MoIr (P-6m2) by DFT (LDA) -> lattice parameter a 2.744 Å, cell parameter along the c axis 4.419 Å, density ρ 16.61 g/cm3, ⟨d_NN⟩ 2.719 Å, min. internuclear distance 2.719 Å
Hf3S5Se (P3m1), Ta substituting for Hf (site 3 of 3), 1 in 12 by r2SCAN+D3(BJ) -> lattice parameter a 3.617 Å, cell parameter along the c axis 17.78 Å, ⟨d⟩ from the doped site to its 6 NNs 2.544 Å, relative change in volume per atom -1.207 %
GeSi2O6 (C2), substitutional Al impurity at the Si site (Al_Si), 1/8 substitution by DFT-PBEsol -> lattice parameter a 8.686 Å, length of lattice vector b 4.968 Å, cell parameter along the c axis 5.513 Å, ⟨d⟩ from the doped site to its 4 NNs 1.746 Å, relative change in volume per atom 1.862 %
CSn7 (P-43m) by DFT-r2SCAN -> lattice parameter a 6.196 Å, density ρ 5.886 g/cm3, ⟨d_NN⟩ 2.507 Å, average distance d_avg from C to the 4 nearest atoms 2.316 Å
α-SnS by rev-vdW-DF2 -> lattice parameter a 11.31 Å, length of lattice vector b 4.024 Å, cell parameter along the c axis 4.317 Å [lab value: a = 11.4, b = 4.091, c = 4.21 Å (diffraction, on the paper's own axes)]
Cd3Se2Te (P3m1) by DFT-PBEsol -> lattice parameter a 4.401 Å, cell parameter along the c axis 21.59 Å
hexagonal LaCl3 by DFT-PBE -> lattice parameter a 7.599 Å, cell parameter along the c axis 4.376 Å, density ρ 3.722 g/cm3, ⟨d_NN⟩ 2.958 Å, average distance d_avg from La to the 9 nearest atoms 2.970 Å [lab value: a = 7.483, c = 4.375 Å, density = 3.848 g/cm³ (hexagonal, 298 K, X-ray density)]
GaInO3 (R32), substitutional Mg impurity at the In site (Mg_In), 1/8 substitution by DFT-r2SCAN -> lattice parameter a 5.254 Å, cell parameter along the c axis 13.91 Å, ⟨d⟩ from the doped site to its 6 NNs 2.125 Å, relative change in volume per atom -1.160 %
Hf4Nb2CN5 (P3m1), substitutional Sn impurity at the Nb site (Sn_Nb) (next to 3 C and 3 N), Sn doping level: 25% by DFT-PBEsol -> lattice parameter a 3.189 Å, cell parameter along the c axis 16.10 Å, ⟨d⟩ from the doped site to its 6 NNs 2.774 Å, relative change in volume per atom 5.215 %
ZrTiCoSi2 (I-4m2), substitutional Ta impurity at the Ti site (Ta_Ti), Ta doping level: 20% by DFT-PBEsol -> lattice parameter a 3.760 Å, cell parameter along the c axis 10.66 Å, ⟨d⟩ from the doped site to its 8 NNs 2.561 Å, relative change in volume per atom 0.821 %
GeSi3 (P3m1), substitutional As impurity at the Ge site (As_Ge), As doping level: 5.56% by DFT-PBE -> lattice parameter a 3.899 Å, cell parameter along the c axis 6.426 Å, ⟨d⟩ from the doped site to its 4 NNs 2.449 Å, relative change in volume per atom -0.020 %
PbSn3O4 (P4mm), substitutional Ga impurity at the Sn site (Ga_Sn) (site 3 of 3), Ga doping level: 16.7% by PBE+D3(BJ) -> lattice parameter a 3.819 Å, cell parameter along the c axis 9.507 Å, ⟨d⟩ from the doped site to its 4 NNs 2.136 Å, relative change in volume per atom -4.747 %